Calculated properties

Formula	Symmetry	Case	Functional	Remark	Result	experiment
pyrite-type SnN2	-	(001) facet, t_film = 7.6 Å	HSE12s	-	electron affinity 3.45 eV	-
SrPuO4	R-3m, No. 166	-	r2SCAN+SOC	-	largest spin moment on one atom 2.400 μB; largest orbital moment on one atom, in size 0.673 μB	-
LaRh4In6	I-42m, No. 121	(100) facet, t_film = 10.3 Å	BEEF-vdW	doubtful: it includes the strain energy of another functional's geometry	surface energy 1.24 J/m²	-
Sn4BiAsP	P21/m, No. 11	-	BEEF-vdW	-	density of states within about 0.4 eV of the Fermi level 0.399 states/eV per atom	-
Ti2TaNbC3	R3m	(11-20) surface, 7.7 Å film	SG4	-	computed band gap 0.00 eV	-
zinc-blende magnesium telluride	-	-	DFT-HSE06	-	computed widest gap near the Fermi level 3.291 eV; computed gap between filled and empty levels 3.291 eV	band gap 3.6 eV
ScAsO3	R3m, No. 160	-	WC	-	hole mass (harmonic mean over directions) 1.814 m_e	-
Ti2Rh	I4/mmm, No. 139	(001) facet, t_film = 19.4 Å	DFT-PBEsol	-	surface energy 2.84 J/m²	-
cubic double perovskite strontium aluminum niobate	-	point defect Ta_Nb, 1 out of 4	DFT-HSE06	doubtful: it includes the strain energy of another functional's geometry	substitution energy -0.73 eV	-
Ti6Mo2AlCo3	Cmmm	-	DFT-PBEsol	-	net magnetic moment 0.05 μB per atom	-
Co2HfSi2	I4/mmm, No. 139	point defect Ca_Hf, 1 out of 5	BLYP	doubtful: it includes the strain energy of another functional's geometry	substitution energy 0.13 eV	-
Cs2ThH2S4	P-1, No. 2	-	optPBE-vdW	doubtful	hole mass (harmonic mean over directions) 1.141 m_e	-
VPtPd6	P4/mmm, No. 123	-	DFT-PBEsol	-	net magnetic moment 0.04 μB per atom	-
ordered Sc2In0.5Al0.5	-	(11-20)-oriented film, ~7 Å thick	vdW-DF3-opt2	-	density of states within about 0.2 eV of the Fermi level 1.399 states/eV per atom	-
Ca3Mg4	P63/m, No. 176	-	DFT-r2SCAN	-	lattice constant a 9.517 Å; lattice constant c 5.453 Å; density 1.689 g/cm³; mean distance to the nearest neighbour 3.344 Å; shortest distance between two atoms 3.258 Å	-
Sn3Ge4Si5	Pm, No. 6	point defect As_Ge (next to 2 Ge and 2 Si), 1 out of 8	DFT (LDA)	doubtful: it includes the strain energy of another functional's geometry	substitution energy 0.39 eV	-
iron disilicide (FeSi2)	P4/mmm, No. 123	(001) facet, t_film = 10.2 Å	r2SCAN+rVV10	-	work function 5.64 eV	FeSi2 (Cmce): work function 4.7 eV (film, ultraviolet photoelectron spectroscopy)
VAl2	Fddd, No. 70	point defect Ge_Al (next to 8 Al and 4 V), 1 out of 32	DFT-HSE06	-	density of states within about 0.4 eV of the Fermi level 0.304 states/eV per atom	-
Y3Au2Al	P4/mmm	-	PET-MAD-S 1.6 (machine-learned potential)	-	elastic constant C44 36.30 GPa; Poisson's ratio (Hill average) 0.313; longitudinal speed of sound in a polycrystal 3.843 km/s; transverse speed of sound in a polycrystal 2.006 km/s; elastic Debye temperature 234.1 K	-
ordered TiPtGe0.4Si0.6	Imm2, No. 44	point defect Hf_Ti (site 1 of 3), doped with 20% hafnium	DFT-HSE06	-	lattice constant a 4.189 Å; lattice constant b 20.93 Å; lattice constant c 5.933 Å; mean distance from the doped site to its 4 nearest neighbours 2.614 Å; change in volume per atom 2.324 %	-
AuAg3In	R3m	-	DFT-r2SCAN	-	density of states within about 0.4 eV of the Fermi level 0.303 states/eV per atom	-
MgPd7Sb2As2	C2/m, No. 12	neutral point defect B_i, supercell of 48 atoms	DFT-HSE06	-	density of states within about 0.4 eV of the Fermi level 0.326 states/eV per atom	-
ordered Sn0.5Ge0.5In2Se4	R3m, No. 160	neutral point defect V_Se (next to 1 Ge, 2 In and 1 Sn), 28-atom supercell, referenced to the pure elements	DFT-HSE06	doubtful: it includes the strain energy of another functional's geometry	formation energy 0.96 eV	-
PtPd4AgAu3	Imm2	-	EAM (force field)	-	shear modulus (Hill average) 40.06 GPa; Young's modulus (Hill average) 111.5 GPa; highest zone-centre vibration of the computed cell 168.7 cm⁻¹; energy of mixing from PtPd4Ag4 and PtPd4Au4 in the I4/mmm structure -5.313 meV/atom; Poisson's ratio (Hill average) 0.391; longitudinal speed of sound in a polycrystal 3.794 km/s	-